We ran PBEsol on YGaAl2N4 (#111) ([110]–[001] shear strain: +3.6%) and found that its electron effective mass is 0.23 electron masses. We ran PBEsol on Ga3AlO6 (#8) (under uniaxial strain of +3.6% in the [100] direction, other dimensions fixed) and found that its electron effective mass is 0.26 electron masses. We ran PBEsol on a nanosheet of MoReSe3S (uniaxially strained by +1.2% along a shortest lattice vector) and found that its lattice constant a is 6.396 Å, its lattice constant b is 11.13 Å, its mean distance to the nearest neighbour is 2.455 Å, its height between the outermost atoms is 3.578 Å, its shortest distance from Se to its first shell of neighbours is 2.487 Å and its longest distance from Se to its first shell of neighbours is 2.569 Å. When a sheet of ZnO is calculated with PBE, the theoretical band gap is 0.73 eV. We ran MACE-MPA-0 (machine-learned potential) on Ga3V3N8 (#174) (uniaxial strain ∥ [11-20]: -0.8%) and found that its volume is 13.3 Å³ per atom. When InGaN2 (R3m) is calculated with WC (remark: without LO-TO splitting), the highest zone-center phonon is 634 cm⁻¹. When VSnS4 (#65) is calculated with PET-OMat-S (machine-learned potential), the formation energy is -0.42 eV per atom. We ran r2SCAN+D3(BJ) on CuI (P3m1) (-2% biaxial strain in the (0001) plane) and found that its hole mass (harmonic mean over directions) is 0.684 m_e, its energy relative to the unstrained cell is 6.559 meV/atom and its mean in-plane stress, positive in tension is -1.944 GPa. As measured, unstrained CuI (γ, F-43m) has a hole mass of 1.4 m_e. When SrCaTi2O6 (#121) (6 GPa) is calculated with PBEsol, the change in volume is -3.041 %. When Ni3Cu3Sn2 (#38) ((001) in-plane biaxial strain of +1.5%) is calculated with PBEsol, the volume is 13.3 Å³ per atom. When Cd4Hg2STe5 (#156) (uniaxial strain ∥ [0001]: +1%) is calculated with Stillinger-Weber (force field), the energy relative to the unstrained cell is 0.600 meV/atom and the uniaxial stress, positive in tension is 0.592 GPa. We ran PBE on Sr2HfZrO6 (#14) ((001) in-plane biaxial strain of +1.6%) (remark: doubtful) and found that its hole mass (harmonic mean over directions) is 7.951 m_e. We ran PBE+U on Ag6Ti2CrF18 (#164) and found that its largest spin moment on one atom is 2.940 μB. When LaB6 (#221) (10 GPa) is calculated with r2SCAN+D3(BJ), the volume is 9.6 Å³ per atom. In the lab, LaB6 (Pm-3m) at ambient pressure shows a volume of 10.26 Å³/atom (diffraction). When spinel Zr3N4 is calculated with HSE06@PBE, the theoretical band gap is 1.76 eV. Experimentally, Zr3N4 (phase not stated) has a band gap of 2.2 eV (approximate value). When beta1-Cu3Al is calculated with WC (remark: doubtful: it includes the strain energy of another functional's geometry), the energy relative to the Pmmm structure is -29.02 meV/atom. We ran HSE06@PBE on Sn2SiGeO8 (#47) ((001) in-plane biaxial strain of +0.5%) and found that its theoretical smallest direct gap is 2.812 eV. We ran MACE-MPA-0+D3(BJ) (machine-learned potential) on Al4AsP3 (#215) and found that its volume is 20.7 Å³ per atom. We ran MACE-MPA-0 (machine-learned potential) on Na3CuCl4 (#215) and found that its shear modulus (Hill average) is 4.68 GPa, its Young's modulus (Hill average) is 13.14 GPa, its elastic constant C11 is 26.14 GPa, its elastic constant C12 is 20.93 GPa and its elastic constant C44 is 6.94 GPa. We ran PBE on PdNiAu2Sn4 (P-3m1) and found that its density of states within about 0.2 eV of the Fermi level is 0.409 states/eV per atom. When AgCu2Sn (#38) ((100) in-plane biaxial strain of -0.75%) is calculated with PET-MAD-S 1.6 (machine-learned potential), the volume is 15.6 Å³ per atom. When L10 NiPt is calculated with PBE, the volume is 13.5 Å³ per atom. When HfZrN2 (#187) is calculated with RPBE, the theoretical band gap is 0.00 eV. When GaBNP (#8) is calculated with PBEsol, the formation energy is -0.18 eV per atom. We ran PET-OMat-S (machine-learned potential) on CrMnO4 (#65) (uniaxial strain ∥ [100]: -2.25%) and found that its energy relative to the unstrained cell is 6.283 meV/atom and its uniaxial stress, positive in tension is -9.276 GPa. When MgGa2GeN4 (#25) (+2% biaxial strain parallel to (001), zero out-of-plane strain) is calculated with PBEsol (remark: without LO-TO splitting), the highest zone-center phonon is 722 cm⁻¹. We ran r2SCAN on IrAl2 (Fm-3m) and found that its density is 8.165 g/cm³, its mean distance to the nearest neighbour is 2.533 Å, its lattice constant a is 5.851 Å and its mean distance from the Ir site to its 8 nearest neighbours is 2.533 Å. We ran PBEsol on Pb2BiVO6 (#123) (remark: not the ground state) and found that its density of states at the Fermi level is 0.172 states/eV per atom and its spin polarisation near the Fermi level is 67.80 %. When Y6TaNbO14 (C2/m) (-0.75% biaxial strain in the (010) plane) is calculated with PBE, the hole mass (harmonic mean over directions) is 1.778 m_e, the energy relative to the unstrained cell is 1.626 meV/atom and the mean in-plane stress, positive in tension is -2.398 GPa. When a sheet of InTe is calculated with PBEsol, the electron affinity is 3.85 eV. When GaAlP2 (#115) (uniaxial strain ∥ [100]: +1.5%) is calculated with PBEsol (remark: without LO-TO splitting), the highest zone-center phonon is 433 cm⁻¹. We ran PBEsol on Ge3Hf3N8 (#174) (-3% biaxial strain parallel to (0001), zero out-of-plane strain) and found that its electron effective mass is 0.32 electron masses.